Computed values

[DFT-r2SCAN] Ru4CoPt3Al8 [I4/mmm]: calculated band gap = 0.00 eV
[DFT-PBEsol] BaMgAsH [P4/nmm]: mean electron effective mass = 0.58 m_e
[DFT-HSE06] W2Mo2Se3Te5 [Cm], under 4 GPa: calculated smallest direct gap = 1.353 eV
[DFT-HSE06] InAl5As5Sb [Cm], ε_[010] = +1.6%, uniaxial: volume = 24.9 Å³/atom
[OFR2] La5Ag4Si [P4/mmm]: density of states within about 0.2 eV of the Fermi level = 0.926 states/eV per atom
[DFT-HSE06] Ag4TeSe5 [I4/m]: density of states within about 0.2 eV of the Fermi level = 0.425 states/eV per atom
[r²SCAN+D3(BJ)] perfluoropentacene [C2/m], under 2 GPa: volume = 11.0 Å³/atom; vs measured: C22F14 (C2/m) at ambient pressure: volume = 12.50 Å³/atom (diffraction)
[DFT-PBEsol] RuCu3Ni5 [I-4m2]: formation energy = 0.68 eV/atom
[rev-vdW-DF2] alpha-CTa2 [P-3m1], at 7.5 GPa: density of states within about 0.2 eV of the Fermi level = 0.232 states/eV per atom, mean Fermi velocity = 4.649 10⁵ m/s
[DFT-PBEsol] Nb6Fe7 [R-3m], under 2 GPa: lattice constant a = 4.788 Å, lattice constant c = 26.24 Å, density = 9.069 g/cm³, mean distance to the nearest neighbour = 2.521 Å, shortest distance from Nb to its first shell of neighbours = 2.594 Å, longest distance from Nb to its first shell of neighbours = 3.060 Å
[DFT (LDA)] lutetium sulfide [R-3m]: median energy of the optical transitions = 5.210 eV
[DFT-r2SCAN] Hf3PbO [Cmcm], under biaxial strain of -3% in the (010) plane, other dimensions fixed: mean distance to the nearest neighbour = 2.365 Å, shortest distance from Hf to its first shell of neighbours = 2.191 Å, longest distance from Hf to its first shell of neighbours = 2.332 Å